Calculated properties

HSE06@PBE predicts that ordered MgS0.5Se0.5(11-20) (R3m) (8.3-Å-thick slab) has a calculated E_gap of 3.84 eV. HSE06@PBE predicts that GeSe2 (P3121) has a calculated E_gap of 1.73 eV. As measured, GeSe2 (amorphous) has an optical gap of 2.2 eV (optical absorption). HSE06@PBE predicts that the (010) surface of Pb2O3 (P21/c) (5.8 Å film) has a calculated E_gap of 2.20 eV. HSE06@PBE gives an atomically thin sheet of BiSbSeTe2 (C2/m) (1 ML) a calculated E_gap of 1.11 eV. HSE predicts that a (110) slab of MgO (magnesium oxide) (Fm-3m) (9.0-Å-thick slab) has a calculated E_gap of 3.42 eV. As measured, bulk MgO (Fm-3m) has a band gap of 7.8 eV. GGA-PBE predicts that the (001) surface of rock-salt CaSe (Fm-3m) (8.8 Å film) has a calculated E_gap of 2.28 eV. In the lab, bulk CaSe (NaCl structure, Fm-3m) shows a band gap of 3.85 eV (2 K, indirect, X-Gamma). r²SCAN gives Si2Ge3C7 (Cm) a calculated E_gap of 0.00 eV. HSE06@PBE predicts that β-silicon nitride(0001) (5.8-Å-thick slab) has a calculated E_gap of 3.74 eV. Measurements on bulk Si3N4 (amorphous) find a band gap of 5.0 eV (approximate value). HSE06@PBE predicts that quartz-type germanium dioxide(0001) (9.5-Å-thick slab) has a calculated E_gap of 5.43 eV. Experiment gives bulk GeO2 (hexagonal, quartz type, P3121) a band gap of 6.6 eV. r²SCAN predicts that CoPd(001) (C2/m) (4.4-Å-thick slab) has a calculated E_gap of 0.00 eV. Experiment gives bulk Pd0.5Co0.5 (alloy) a band gap of 0 eV (metallic, no gap). LDA (VWN) predicts that B1 indium nitride(001) (7.0-Å-thick slab) has a calculated E_gap of 0.00 eV. As measured, bulk InN (wurtzite, P63mc) has a band gap of 0.7 eV (298 K, approximate). HSE06@PBE predicts that the (11-20) surface of wurtzite GaP (P63mc) (5.8 Å film) has a calculated E_gap of 1.82 eV. Experimentally, GaP (wurtzite, P63mc) has a band gap of 2.13 eV (nanostructure, 4 K). HSE predicts that a (11-20) slab of SrCeO3 (strontium cerate) (P3m1) (7.7-Å-thick slab) has a calculated E_gap of 3.63 eV. r2SCAN+rVV10 predicts that ZrNb2CN2 (C2/m) has a calculated E_gap of 0.00 eV. DFT-LDA predicts that an atomically thin sheet of ordered HfTe0.5Se1.5 (P-3m1) (1 ML) has a calculated E_gap of 0.00 eV. PBE0@PBE predicts that BiSi2NbO8 (I-4m2) has a calculated E_gap of 3.25 eV.